Computed values

rhombohedral ScZnInO₄ in R3m (+3% biaxial (0001) strain at constant perpendicular cell length) was studied in r2SCANh, where its computed band gap equals 2.91 eV. Within DFT (PBEsol), WTiO4 in P-421m (+3% biaxial strain in the (001) plane) is found to have a volume per atom of 11.2 A^3/atom. rutile GeO2 in P42/mnm (+0.75% biaxial strain in the (110) plane) was studied in HSE06@PBE, where its computed direct band gap equals 2.760 eV. When unstrained GeO2 (rutile, P42/mnm) is measured, the band gap is 4.6 eV. Within GFN1-xTB (tight binding), rhombohedral Sn₂Si₂CGe₃ in R3m (1 GPa) is found to have a volume per atom of 21.3 A^3/atom. Mg2HfSiO6 in R3 was studied in DFT (PBE), where its lattice parameter a equals 5.091 Å, its c-axis lattice parameter equals 13.67 Å, its ρ equals 5.701 g/cm^3, its mean nearest-neighbour distance equals 1.895 Å, its shortest O nearest-neighbour distance equals 1.789 Å and its longest O–neighbour distance in the first coordination sphere equals 2.176 Å. Within r2SCAN+rVV10, trigonal TaMoS₃Te in P3m1 is found to have an E_f of -0.94 eV atom⁻¹. marcasite-type RuAs₂ in Pnnm was studied in DFT (PBEsol), where its me* equals 0.72 m_e. Within DFT (r2SCAN), Zr2InC MAX phase in P63/mmc (-1% biaxial strain in the (0001) plane) is found to have a lattice parameter a of 3.328 Å, a c-axis lattice parameter of 15.12 Å, a ρ of 7.079 g/cm^3, a mean nearest-neighbour distance of 2.513 Å, a shortest In nearest-neighbour distance of 3.182 Å and a longest In–neighbour distance in the first coordination sphere of 3.328 Å. In experiments on unstrained Zr2InC (MAX phase, P63/mmc), a = 3.34, c = 14.91 Å. In experiments on unstrained Zr2InC (P63/mmc), the density is 7.1 g/cm³ (theoretical density from lattice parameters). Within PBE+D3, monoclinic In₅Ga₃Se₅S₃ in Pm (+3% (001) biaxial strain) is found to have a volume per atom of 28.2 A^3/atom. MnFePtCo5 in Pmmm (-1.2% uniaxial strain along [001]) was studied in BLYP, where its total magnetic moment per atom equals 1.49 μB per atom. Within DFT (PBEsol), trigonal Te (remark: doubtful) is found to have a stiffness matrix element C44 of 45.70 GPa, a Poisson's ratio (Voigt–Reuss–Hill average) of 0.237, a polycrystalline longitudinal sound velocity of 3.202 km s⁻¹, a transverse elastic wave velocity in the polycrystal of 1.881 km s⁻¹ and a θD^el of 195.4 K. In experiments on Te (P3121), the C44 is 32.7 GPa (single crystal), the Poisson's ratio is 0.33 (hexagonal), the longitudinal speed of sound is 2610 m/s (hexagonal, 293 K), the transverse speed of sound is 1.41 km/s (polycrystal, 98% dense, ultrasonic pulse-echo) and the Debye temperature is 153 K (trigonal). rhombohedral AgAuAl in R3m was studied in DFT (PBE), where its density of states N(E) averaged over approximately EF ± 0.2 eV equals 0.293 states/eV per atom and its average Fermi velocity equals 9.740 10⁵ m/s. Within DFT (r2SCAN), a two-dimensional structure of Ta₃CrSe₈ (remark: doubtful: it includes the strain energy of another functional's geometry) is found to have an E_f of -0.80 eV atom⁻¹. Within DFT (PBE), wurtzite InSb (remark: doubtful) is found to have an arithmetic mean of the Voigt and Reuss shear moduli of 18.31 GPa, an E_Hill of 47.06 GPa, a stiffness matrix element C11 of 62.56 GPa, a stiffness matrix element C12 of 27.54 GPa, a stiffness matrix element C13 of 18.06 GPa and a stiffness matrix element C33 of 75.77 GPa. Experiment gives InSb (F-43m) a shear modulus of 22.1 GPa (isotropic average of measured elastic constants). Experiment gives InSb (zincblende, F-43m) a Young's modulus of 61.9 GPa (isotropic polycrystal average). Within DFT (r2SCAN), orthorhombic Sr₂HfTiO₆ in Amm2 (-0.75% (001) biaxial strain) is found to have a volume per atom of 12.9 A^3/atom. YSeH in P-6m2 was studied in DFT (PBEsol), where its lowest zone-center optical phonon frequency (negative if imaginary) equals 192.0 cm-1. Within PET-OMat-S (machine-learned potential), cubic HfZrNb₄ in F4̄3m is found to have a bulk modulus K of 137 GPa. monoclinic Tl₂SnGeCl₆ in Pm was studied in AM05, where its computed band gap equals 2.60 eV. Within DFT (PBE), trigonal HfTiVN₃ in P3m1 (+1.6% biaxial (112̄0) strain at constant perpendicular cell length) (remark: doubtful) is found to have a density of states N(E) averaged over approximately EF ± 0.2 eV of 0.536 states/eV per atom, a strain energy per atom of 9.931 meV per atom and a mean in-plane stress σ∥ (positive = tensile) of 9.495 GPa. MoGeSi in I4mm (+2.4% biaxial strain in the (110) plane) was studied in DFT (PBEsol), where its volume per atom equals 14.6 A^3/atom. Within rev-vdW-DF2, β-SnF2 in P212121 (-1% uniaxial strain along [100]) is found to have a lattice parameter a of 4.625 Å, a b of 5.411 Å, a c-axis lattice parameter of 8.238 Å, a ρ of 5.048 g/cm^3, a mean nearest-neighbour distance of 2.147 Å and a shortest Sn nearest-neighbour distance of 2.141 Å. In the lab, SnF2 (P212121) shows a = 4.989, b = 5.139, c = 8.478 Å (powder, diffraction, on the paper's own axes). In the lab, unstrained SnF2 (monoclinic, C2/c) shows a density of 4.87 g/cm³ (293 K). A sheet of P2Se3 was studied in DFT (PBEsol), where its me* equals 0.88 m_e. Within DFT (PBE), trigonal Li₂Ca₂Mg₂O₅ in P3̄m1 (remark: without LO-TO splitting) is found to have a top zone-centre optical mode of 632 cm-1. A sheet of Mo2ReS3Se3 (-0.75% biaxial strain in its plane) was studied in LDA+SOC, where its computed band gap equals 0.00 eV. hexagonal B₂NP in P6̄m2 (4 GPa) was studied in r2SCAN+D3(BJ), where its lattice parameter a equals 2.889 Å, its c-axis lattice parameter equals 6.586 Å, its ρ equals 2.324 g/cm^3, its mean nearest-neighbour distance equals 1.668 Å, its shortest B nearest-neighbour distance equals 1.668 Å and its longest B–neighbour distance in the first coordination sphere equals 1.668 Å. hexagonal HfS₂ in P6₃mc was studied in DFT (PBE), where its computed band gap equals 1.07 eV. Measurements on HfS2 (phase not stated) find a band gap of 2.0 eV (bulk). Within DFT (r2SCAN), Ac2ZnPb in Fm-3m is found to have a stiffness matrix element C44 of 23.64 GPa, a Poisson's ratio (Voigt–Reuss–Hill average) of 0.330, a polycrystalline longitudinal sound velocity of 2.725 km s⁻¹, a transverse elastic wave velocity in the polycrystal of 1.371 km s⁻¹ and a θD^el of 142.3 K. tetragonal AlBN₂ in P4̄m2 (+1% (110) biaxial strain) was studied in hybrid DFT (HSE06), where its computed direct band gap equals 4.395 eV. Mn3Sn in P63/mmc was studied in LAK, where its total magnetic moment per atom equals 2.32 μB per atom. Within PET-OMat-S (machine-learned potential), hexagonal Ru₄GeSi in P6̄ is found to have a stiffness matrix element C44 of 111.6 GPa. Li2TaNbO6 in R3 (+2.25% biaxial strain in the (10-10) plane) was studied in RPBE, where its computed direct band gap equals 3.959 eV. trigonal Zr₄In₂BO in P3̄m1 (2 GPa) was studied in PET-OMAD-S (machine-learned potential), where its volume per atom equals 17.7 A^3/atom.